## ZnTi3O7 (space group Cc)
HSE06 hybrid DFT results
static relative permittivity: 69.7

## Zr4BN3 (space group Pm-3m)
r2SCAN meta-GGA results
ΔHf: -1.67 eV atom⁻¹

## In2TiSe5 (space group C2/m)
r2SCAN meta-GGA results
shear modulus: 16 GPa
Young's modulus: 42 GPa

## rhombohedral HoBO3 (space group R-3c, #167)
HSE06 hybrid DFT results
remark: 4f levels left out
calculated minimum direct band gap: 7.21 eV

## rhombohedral NaSnS2 (space group R-3m, #166)
r2SCAN+rVV10 results
shear modulus: 28 GPa
Young's modulus: 70 GPa

## hexagonal KNbTe2 (space group P6_3/mmc, #194)
r2SCAN meta-GGA results
total magnetic moment per atom: 0.00 μB per atom

## orthorhombic ZnAl2SiN4 (space group Pmn2_1, #31)
HISS results
calculated Eg (HISS): 6.16 eV
calculated smallest vertical gap relative to the band gap Eg, both from HISS: 0.15 eV

## monoclinic V3B7 (space group C2/m, #12)
r2SCAN meta-GGA results
mass density: 4.74 g/cm3
cohesive energy (E_coh): 6.41 eV atom⁻¹
electronic density of states at the Fermi level N(EF): 0.23 per eV per atom

## tetragonal MgCdZnAs2 (space group I4_1/acd, #142), temperature: 300
r2SCAN meta-GGA results
largest principal value of the r2SCAN BTE lattice thermal conductivity tensor at room temperature: 0.63 W/m·K
isotropic average of the lattice thermal conductivity tensor at room temperature without isotopic disorder (phonon Boltzmann equation, r2SCAN meta-GGA): 0.59 W/m·K
τ_4ph⁻¹/τ_tot⁻¹ for heat-carrying modes (r2SCAN-BTE, T = 300 K): 20.4 %
Λ at κ_cum/κL = 0.5 (r2SCAN phonon BTE, 300 K): 20.7 nm
a-axis lattice thermal conductivity at room temperature (r2SCAN, phonon BTE): 0.63 W/m·K
lattice thermal cond. κ_latt ∥ b (T = 300 K, r2SCAN, Boltzmann eq.): 0.63 W/m·K

## orthorhombic CsAl3Si (space group Pnma, #62)
r2SCAN meta-GGA results
mass density: 2.73 g/cm3
cohesive energy (E_coh): 3.20 eV atom⁻¹
electronic density of states at the Fermi level N(EF): 0.019 per eV per atom

## SiO2 (space group C2/m)
HSE06, on the structure from r2SCAN, of the electrons alone, at long wavelengths results
birefringence at the HSE06 level: 0.229
n (HSE06): 1.509
experiment: SiO2 (quartz (amethyst), P3121): size of the birefringence 0.009 (single crystal); SiO2 (quartz, P3121): refractive index 1.54 (natural)

## CsCl-type RuSi
phonons alone in r2SCAN, at 300 K results
conduction-electron mean free path at room temperature calculated with r2SCAN plus any correction for spin-orbit interaction: 44.1 nm
intrinsic (phonon-limited) resistivity ρ at room temperature: 4.55 uOhm cm

## (331) cubic PtGe2 surface (space group Fm-3m, #225)
r2SCAN meta-GGA results
surface formation energy: 0.76 J/m²

## tetragonal Fe2Ni (space group I4/mmm, #139)
r2SCAN meta-GGA results
mean atomic volume: 11.4 Å3/atom

## tetragonal Zr3Al2 (space group P4_2/mnm, #136)
DFT (PBEsol) results
ΔHf: -0.40 eV atom⁻¹
experiment: formation enthalpy -245 kJ/mol (tetragonal Al2Zr3 type (tP20), 298 K, solution calorimetry in liquid Al)

## (111) orthorhombic TiTaB2 surface (space group Pmmm, #47)
r2SCAN meta-GGA results
surface formation energy: 3.11 J/m²